Computed values

According to PBEsol, monoclinic CuAg2NbS3Te (space group Cc) has an electron band mass of 1.12 m_e.
At the HSE06+D3(BJ) level, triclinic C10H6Cl2N2S2 (space group P-1) (pressure: 4 GPa) shows an electron band mass of 0.71 m_e.
At the SCAN+rVV10 level, cubic LiHfIrSi (space group F-43m) shows an electron band mass of 0.46 m_e.
When CdSe (F-43m) is measured, the electron mass is 0.119 m_e (film, doped, 10.5 nm, 4.2 K, cyclotron resonance). At the mBEEF level, zincblende CdSe ((110) biaxial strain, ε = +0.8%) shows an electron band mass of 0.11 m_e.
According to r²SCAN, hexagonal TlYbS2 (space group P63/mmc) has an electron band mass of 0.41 m_e.
According to rVV10, monoclinic C11H7N (space group P21) ((001) biaxial strain, ε = +0.75%) (remark: doubtful: the cell isn't fully relaxed) has an electron band mass of 3.02 m_e.
At the r2SCAN+SOC level, trigonal PbCd2SeTe2 (space group P3m1) shows an electron band mass of 2.06 m_e.
According to PBEsol, trigonal RbNiO6I (space group P312) (pressure: 6 GPa) (remark: doubtful: two programs disagree under PBEsol) has an electron band mass of 2.36 m_e.